Co2FeOsO6 [R3] | r2SCAN+U | largest atomic moment 3.84 μB | magnetisation 0.22 T
double perovskite Sr2TmRuO6 | r2SCAN meta-GGA (remark: 4f moments left out) | largest atomic moment 1.59 μB | magnetisation 0.00 T | lead of parallel spins over the best other order -41 meV per magnetic atom [experimental value: ordered moment 1.5 μB (for Ru, 10 K, neutron powder diffraction)]
V3Te2Se [Pmmn] | r2SCAN+rVV10 | largest atomic moment 2.50 μB | magnetisation 0.00 T | lead of parallel spins over the best other order -197 meV per magnetic atom
Ti4Te5 [#15] | r2SCAN+rVV10 (remark: the magnetic order is undecided) | largest atomic moment 0.89 μB | magnetisation 0.00 T | size of the spin polarisation at Fermi level 0.00 % | lead of parallel spins over the best other order -23 meV per magnetic atom
Zr2TaFe6 [#166] | r2SCAN meta-GGA | largest atomic moment 2.59 μB | magnetisation 1.03 T | size of the spin polarisation at Fermi level 21 % | lead of parallel spins over the best other order 77 meV per magnetic atom
Sr3Cu4Tc2O9 [#67] | r2SCAN+U | largest atomic moment 1.46 μB | magnetisation 0.00 T | size of the spin polarisation at Fermi level 0.00 % | lead of parallel spins over the best other order -126 meV per magnetic atom
CsMn2SbBr2 [P-1] | r2SCAN meta-GGA | largest atomic moment 4.36 μB | magnetisation 0.00 T | size of the spin polarisation at Fermi level 0.00 % | lead of parallel spins over the best other order -137 meV per magnetic atom
vanadium dioxide(R) | r2SCAN+U | largest atomic moment 0.93 μB | magnetisation 0.40 T | size of the spin polarisation at Fermi level 100 % | lead of parallel spins over the best other order 33 meV per magnetic atom
Li2Cu2O3 [#2] | r2SCAN meta-GGA | largest atomic moment 0.64 μB | magnetisation 0.00 T | lead of parallel spins over the best other order -46 meV per magnetic atom
Sc4MoN4 [#129] | r2SCAN meta-GGA (remark: the magnetic order is undecided) | largest atomic moment 0.17 μB | magnetisation 0.00 T | size of the spin polarisation at Fermi level 0.00 % | lead of parallel spins over the best other order -2 meV per magnetic atom
Cu2FeF6 [#2] | r2SCAN+U | largest atomic moment 3.46 μB | magnetisation 0.00 T | lead of parallel spins over the best other order -22 meV per magnetic atom
CaCrO2 [#123] | r2SCAN+U | largest atomic moment 2.74 μB | magnetisation 0.00 T | lead of parallel spins over the best other order -373 meV per magnetic atom